{"formula": "thenardite-type silver sulphate", "xc": "r²SCAN", "total magnetic moment per atom [μ_B/atom]": 0.00}
{"formula": "cubic Ba3Ir4Sb4(3 2 1) surface", "sg": "I-43m", "xc": "r2SCAN+rVV10", "surface energy σ [J/m^2]": 0.77}
{"formula": "rhombohedral magnesium fluorosilicate", "sg": "R-3", "xc": "r²SCAN", "total magnetic moment per atom [μ_B/atom]": 0.00}
{"formula": "monoclinic PbInF7", "sg": "P2_1", "xc": "HSE06", "calculated energy gap [eV]": 3.37}
{"formula": "Tm2SiO5", "sg": "C2/c", "xc": "r²SCAN", "volume [Å³/atom]": 12.8, "lab value": "Tm2SiO5 (P21/c): volume = 12.20 Å³/atom (diffraction)"}
{"formula": "tetragonal Nb5Te4", "sg": "I4/m", "xc": "r²SCAN", "ρ [g/cc]": 8.11, "energy above the convex hull of competing phases [meV per atom]": 17, "atomization energy per atom [eV per atom]": 5.03, "DOS at the Fermi level [per eV per atom]": 0.57}
{"formula": "cubic MgNi2Sn", "sg": "Fm-3m", "xc": "r²SCAN", "total magnetic moment per atom [μ_B/atom]": 0.00}
{"formula": "SiC: 4H-SiC with 3 O added and 1 C removed, in charge state +2, structure 8d5e4d", "xc": "Our DFT code (PBEsol)", "energy relative to the starting structure [eV]": -2.50}
{"formula": "α-lead(II) oxide", "xc": "HSE06+D3", "total magnetic moment per atom [μ_B/atom]": 0.00}
{"formula": "WS2 with 25% MoS2, doped with 10^17.5 cm⁻³ Nb, grown at 1025 °C with anion share 1", "xc": "VASP (PBEsol)", "log₁₀(p/cm⁻³)": 17.19, "acceptor transition level relative to the VBM [eV]": 0.107, "μ − μ_sat [eV]": -1.46}
{"formula": "trigonal RhTeI", "sg": "P-3m1", "xc": "vdW-DF-cx", "ρ [g/cc]": 7.59, "energy above the convex hull of competing phases [meV per atom]": 2, "DOS at the Fermi level [per eV per atom]": 0.27}
{"formula": "NaCl-type cadmium selenide(3 1 1) surface", "xc": "PBE", "remark": "perhaps lowered by a distortion", "surface energy σ [J/m^2]": 0.14}
{"formula": "La3AsS3", "sg": "Pnma", "xc": "r2SCAN+rVV10", "volume [Å³/atom]": 26.8}
{"formula": "monoclinic Li2ZrTe3", "sg": "C2/m", "case": "H at an interstitial site (H_i)", "xc": "BEEF-vdW", "single-atom hydrogen binding energy in the host [eV]": -0.88, "lattice volume expansion due to a single hydrogen interstitial [Å3]": -2.3, "Δμ_tot of the cell upon incorporation of a single H atom [μ_B]": 0.00}
{"formula": "monoclinic Sr2Ir2Al", "sg": "C2/c", "xc": "PBE", "ρ [g/cc]": 8.30, "energy above the convex hull of competing phases [meV per atom]": 19, "atomization energy per atom [eV per atom]": 4.73, "DOS at the Fermi level [per eV per atom]": 0.46}
{"formula": "LaTeCl", "sg": "P4/nmm", "xc": "r2SCAN+rVV10", "ρ [g/cc]": 5.89, "energy above the convex hull of competing phases [meV per atom]": -24, "atomization energy per atom [eV per atom]": 5.05}
{"formula": "cubic Tl3ZnF5", "sg": "P-43m", "xc": "r²SCAN", "volume [Å³/atom]": 21.0}
{"formula": "NdPt", "sg": "Cmcm", "xc": "r²SCAN", "formation energy [eV per atom]": -1.26, "lab value": "NdPt (Pnma): formation enthalpy = -208.8 kJ/mol (direct synthesis calorimetry at 1477 K)"}
{"formula": "tetragonal scandium nickel borocarbide", "sg": "I4/mmm", "xc": "r²SCAN", "formation energy [eV per atom]": -0.54}
{"formula": "CaAl2O(BO3)2", "sg": "R32", "xc": "r2SCAN+rVV10", "total magnetic moment per atom [μ_B/atom]": 0.00}
{"formula": "Fe2AlSi2", "sg": "P-3m1", "xc": "a learned potential, on a structure that the potential relaxed and DFT didn't", "V_MLIP (MLIP-relaxed geometry, not DFT-relaxed) [Å³/atom]": 12.47, "energy of formation ΔE_f from a machine-learned interatomic potential at the geometry optimized with that potential rather than DFT [eV per atom]": -0.201, "machine-learned force field energy above the hull of competing phases (MLFF-optimised geometry, not optimised by DFT) [meV per atom]": 185}
{"formula": "monoclinic yttrium oxyhydroxide", "sg": "P2_1/m", "xc": "r²SCAN", "total magnetic moment per atom [μ_B/atom]": 0.00}
{"formula": "fluorite-type rhodium dihydride", "xc": "r2SCAN+rVV10", "volume [Å³/atom]": 6.7}
{"formula": "CuGaSe2–CuGaS2 alloy (40% CuGaS2) doped with Zn to 10^20.55 cm⁻³ and grown at 950 °C at anion share 1 and copper share 1", "xc": "HSE (33% exact exchange) defect energies in mass action", "remark": "in holes, at the solubility limit", "log10 of the doping limit in cm⁻³": 19.86}
{"formula": "monoclinic Pt9Au3Cd4(0 0 1) surface", "sg": "Pm", "xc": "PBE", "surface energy σ [J/m^2]": 0.99}
{"formula": "tetragonal Sc4MgNi2Pd2", "sg": "I4/mmm", "xc": "r²SCAN", "volume [Å³/atom]": 17.4}
{"formula": "30 nm of Ge with 2×10¹⁹ cm⁻³ Ga on 1×10¹⁷ cm⁻³ P, after 4000 s at 550 °C", "xc": "VASP (r2SCAN) with the Fermi model", "active surface doping concentration [10¹⁹ cm⁻³]": 2.00}
{"formula": "BaCu2Te2", "sg": "I4/mmm", "xc": "r2SCAN+rVV10", "total magnetic moment per atom [μ_B/atom]": 0.00}
{"formula": "TlZr2BI2", "sg": "P-3m1", "xc": "r²SCAN", "calculated energy gap [eV]": 0.00}
{"formula": "Th2Pd2In", "sg": "P4/mbm", "xc": "r²SCAN", "ρ [g/cc]": 10.94, "energy above the convex hull of competing phases [meV per atom]": -52, "atomization energy per atom [eV per atom]": 5.34, "DOS at the Fermi level [per eV per atom]": 0.70}
{"formula": "cubic Ag2BeCl4", "sg": "Fd-3m", "case": "ion: Ag, by: vacancy, directions: 3", "xc": "r2SCAN+rVV10 (on a learned potential's structures, which DFT didn't relax again where its forces were small, with any size correction from that potential's own relaxations)", "activation barrier for silver vacancy migration in three dimensions [eV]": 0.15}
{"formula": "cubic ScNi", "sg": "Pm-3m", "xc": "r²SCAN", "calculated energy gap [eV]": 0.00}